Simulation summary

- Sr₃Si₄ (space group Immm): DFT (r2SCAN) spectral reflectance R(λ) at 450 nm 38 %, spectral reflectance R(λ) at 550 nm 26 %, spectral reflectance R(λ) at 633 nm 26 %, spectral reflectance R(λ) at 650 nm 25 %
- PdRh2S4 (space group Fd-3m): DFT (r2SCAN) ε2^inter(0.5 eV) 39, ε2^inter(0.75 eV) 12, ε2^inter(1 eV) 4.9, ε2^inter(1.25 eV) 4.8, ε2^inter(1.5 eV) 9.5, ε2^inter(2 eV) 17
- Sr₂PdAl₆ (space group P3̄m1): DFT (r2SCAN) Bader partial charge averaged over Sr sites 1.26 e, Bader partial charge averaged over Pd sites -2.14 e, Bader partial charge averaged over Al sites -0.06 e
- Rb₃Sc₃TiS₈ (space group R3̄m): r²SCAN+rVV10 energy separation between the two highest valence bands 0.00 eV
- VAs (space group Cmcm): DFT (r2SCAN) logarithmic derivative of the magnetic moment with respect to volume 1.44, B 101 GPa
- LaMg₃In₄ (space group P4/mmm): DFT (r2SCAN) volume 24.8 Å^3/atom
- Y2CoS (space group Cmcm): DFT (r2SCAN) (remark: metallic, and in good metals electrons carry most of the heat) B/G ratio 1.66, longitudinal acoustic velocity 5.30 km/s, transverse sound velocity 3.06 km/s, mean sound speed 3.40 km/s, TD 364 K, minimum lattice thermal conductivity 0.82 W/m-K
- Cs₂Zr(IO₃)₆ (space group R3̄): DFT (r2SCAN) mean Cs Bader volume 33.6 Å3, mean Zr Bader volume 10.1 Å3, mean I Bader volume 17.7 Å3, mean O Bader volume 16.5 Å3
- NaLaIn₂Br₆ (space group R3): r²SCAN+rVV10 Na–Br nearest-neighbor distance 2.89 Å, La–Br nearest-neighbor distance 2.92 Å, In–Br nearest-neighbor distance 3.30 Å
- Sr3TeSe2 (space group Immm): r²SCAN+rVV10 C11 78.5 GPa, C12 13.2 GPa, C13 36.8 GPa, C22 100 GPa, C23 13.0 GPa, C33 78.4 GPa
- ordered K₀.₅Na₂.₅P (space group Immm): r²SCAN + spin-orbit coupling spin splitting ΔEVB 0.00 meV, valence-band linear Rashba/Dresselhaus spin-splitting coefficient 0.00 eV Å, conduction-band spin splitting 0.00 meV, spin-splitting coefficient α for conduction electrons 0.00 eV Å
- ScNiAl3 (space group Pnma): DFT (r2SCAN) Sc 3d PDOS at EF (states/eV/Sc atom) 0.91, Ni 3d PDOS at EF (states/eV/Ni atom) 0.34, Al 3p PDOS at EF (states/eV/Al atom) 0.25
- CsNiIrBr₆ (space group P312): r²SCAN+U+rVV10 CBM effective mass 20.00 m0
- MgTiPtCu (space group F4̄3m): DFT (r2SCAN) Mg–Cu nearest-neighbor distance 2.69 Å, Ti–Pt nearest-neighbor distance 2.69 Å
- ZrNi₄In (space group F4̄3m): DFT (r2SCAN) avg. spin mag. moment per Ni (own + induced) 0.06 Bohr magnetons
- Cu₃ZnCo₄O₁₂ (space group Im3̄): r²SCAN+U absorption cross section per unit volume of a small sphere in water from 400 to 700 nm 8.6 μm²/μm³, absorption cross section per unit volume of a small sphere in water from 700 to 1350 nm 2.2 μm²/μm³
- BaAu₄In₂Bi (space group R3̄m): DFT (r2SCAN) volume 25.4 Å^3/atom
- NaScSiO₄ (space group Pnma): DFT (r2SCAN) volume 11.7 Å^3/atom
- NaUTiS₄ (space group Imma): hybrid DFT (HSE06) theoretical band gap Eg 1.53 eV
- Cs₂PbNiBr₆ (space group Fm3̄m): r²SCAN+U+rVV10 volume 33.5 Å^3/atom
- MgMoO₄ (space group P2/c): r²SCAN + spin-orbit coupling r2SCAN band gap with spin-orbit coupling 2.74 eV [lab value: MgMoO4 (C2/m): band gap 4.97 eV (single crystal, optical absorption edge)]
- K₂ZnSe₂ (space group Ibam): r²SCAN+rVV10 shifted to the HSE06 gap a-axis refractive index at 589 nm 2.12, n (E ∥ b, λ = 589 nm) 2.13, index of refraction along c at a wavelength of 589 nm 2.21
- KCa(CO₃)F (space group P6̄m2): DFT (r2SCAN) G 31.3 GPa, Young's modulus (Y) 79.9 GPa, lateral contraction ratio ν 0.28, calculated density 2.64 g/cm³, B 59.5 GPa, universal anisotropic index 0.45
- La2(CN2)3 (space group R-3c): r²SCAN shifted to the HSE06 gap direct absorption onset at α = 1 μm⁻¹ 5.07 eV, theoretical energy difference ΔE (absorption onset minus band gap) 0.12 eV, direct absorption onset at α = 10 μm⁻¹ 5.17 eV, direct absorption coefficient at 589 nm 0.00 per μm, ideal PCE at 0.5 μm absorber thickness (direct transitions only) 0.0 %